Calculated properties

Experiment gives LiO (P63/mmc) a volume of 8.47 Å³/atom (diffraction). We ran DFT-r2SCAN on LiO (C2/m) and found that its V/N is 8.7 Å^3/atom.
We ran PET-OMat-S (machine-learned potential) on Al3 Fe1 Zr2 (R-3m) and found that its V/N is 16.9 Å^3/atom.
We ran MS1 on PdAuNiSn2 (P3m1) and found that its V/N is 18.0 Å^3/atom.
We ran rVV10 on ZrHfS3Te (P3m1) (+1% biaxial strain in the (0001) plane) and found that its V/N is 25.5 Å^3/atom.